Calculated properties

With WC, we obtain for the (100) surface of GeSiO4 in Cmmm (9.2 Å film) an ionization potential of 7.76 eV.

With DFT-LDA, we obtain for a sheet of Sn4SeS7 (remark: doubtful) an ionization potential of 6.67 eV.

Calculations on the (11-20) surface of Sn3Ge in P3m1 (6.8 Å film, hydrogen-capped) with DFT-LDA yield an ionization potential of 5.12 eV.

Calculations on a NaLiSiH6(110) slab in F-43m (10.0 Å film) with HSE06@PBE yield an ionization potential of 5.48 eV.

Calculations on a freestanding sheet of Cr3AlO4Cl4 in Amm2 (2 layers) with rev-vdW-DF2 (remark: doubtful) yield an ionization potential of 5.78 eV.

With WC, we obtain for a CaZn2P2(11-20) slab in P-3m1 (4.0 Å film) an ionization potential of 4.58 eV. In experiments on CaZn2P2 (P-3m1), the ionisation energy is 5 eV (powder, photoelectron yield spectroscopy).

Calculations on a freestanding sheet of Ga3P3H2 in R3m (2 layers) with HSE06 hybrid DFT (remark: doubtful) yield an ionization potential of 3.16 eV.

Calculations on a rock-salt barium monoxide(001) slab (8.2 Å film) with DFT-LDA yield an ionization potential of 3.44 eV. Measurements on BaO (Fm-3m) find an ionisation energy of 5 eV (photoemission threshold).

Calculations on a rubidium carbonate(10-11) slab in P63/mcm (4.1 Å film) with DFT (PBE) yield an ionization potential of 3.37 eV.

With r²SCAN+D3(BJ), we obtain for a zinc silicon nitride(11-20) slab in P3m1 (4.6 Å film) an ionization potential of 5.68 eV.

With r2SCAN meta-GGA, we obtain for an InGaAl2Sb4(010) slab in Cm (4.4 Å film) an ionization potential of 5.20 eV.

With DFT (PBE), we obtain for a freestanding sheet of HfSeS an ionization potential of 5.83 eV.